Computed values

Task: estimate the DFT (PBEsol) result for AuIn2AsTe2 [I-4m2].
Answer: volume 31.0 Å³ per atom

Q: What does r2SCAN meta-GGA give for HfV2MoO6 [R3] (remark: doubtful)?
A: The computed band gap is 0.29 eV.

Task: estimate the PET-OMAD-S (machine-learned potential) result for AlBP2 [P3m1].
Answer: volume 15.7 Å³ per atom

Task: estimate the DSH result for beta-tungsten(VI) oxide [Pbcn] (under uniaxial strain of -1% in the [100] direction).
Answer: computed smallest direct gap 3.500 eV
Experiment gives unstrained WO3 (P21/c) a smallest direct gap of 3.5 eV (direct optical gap, photoelectrochemical).

Q: What does r2SCAN meta-GGA give for iron chromium sulfide [C2/m] (at 6 GPa)?
A: The volume is 13.0 Å³ per atom.
Measurements on FeCr2S4 (Fd-3m) at ambient pressure find a volume of 17.85 Å³/atom (diffraction).

Task: estimate the PET-OMAD-S+D3(BJ) (machine-learned potential) result for platinum disulfide [P63mc] (biaxially strained by +0.8% in the (0001) plane) (remark: doubtful: it relaxed to a cell whose proportions differ from the given one's by over 8%).
Answer: volume 17.4 Å³ per atom
Measurements on unstrained PtS2 (P-3m1) find a volume of 18.26 Å³/atom (diffraction).

Task: estimate the BLYP result for ordered K2Sn0.5Ge0.5SeTe [Pm].
Answer: mean electron mass 0.36 electron masses

Task: estimate the DFT (PBEsol) result for MnCo2Sn [Fm-3m] (+2.25% shear strain between [110] and [001]).
Answer: lowest optical phonon at the zone centre (negative if imaginary) 203.0 cm⁻¹

Task: estimate the PBEsol+DMFT result for VMoP2 (vanadium molybdenum phosphide) [Pmc21].
Answer: computed band gap 0.00 eV

Task: estimate the r2SCAN+D3(BJ) result for NbW [Cmmm].
Answer: volume 16.5 Å³ per atom

Task: estimate the vdW-DF2 result for FeIr2Rh intermetallic [I-4m2] (at 4 GPa).
Answer: density of states within about 0.2 eV of the Fermi level 0.977 states/eV per atom, mean Fermi velocity 3.328 10⁵ m/s, spin polarisation near the Fermi level 4.62 % and largest spin moment on one atom 2.951 μB

Q: What does HISS+SOC give for ordered SrZn1.5Cd0.5O3 [C2] (remark: doubtful)?
A: The hole mass (harmonic mean over directions) is 1.012 m_e.

Q: What does MACE-MPA-0 (machine-learned potential) give for IrCuAl2 intermetallic [P63mc]?
A: The shear modulus (Hill average) is 57.60 GPa, the Young's modulus (Hill average) is 153.0 GPa, the elastic constant C11 is 264.9 GPa, the elastic constant C12 is 113.8 GPa, the elastic constant C13 is 87.17 GPa and the elastic constant C33 is 234.0 GPa.

Task: estimate the PET-OMat-S (machine-learned potential) result for Zr2Co intermetallic [I4/mcm].
Answer: volume 18.5 Å³ per atom
Experiment gives it a volume of 18.62 Å³/atom (diffraction).

Q: What does rSCAN give for Sc3As2S [P-3m1] (remark: doubtful: it includes the strain energy of another functional's geometry)?
A: The energy of formation is -1.80 eV per atom.

Task: estimate the r2SCAN meta-GGA result for Ni4CdSb (nickel cadmium antimonide) [C2/m].
Answer: energy of formation 0.08 eV per atom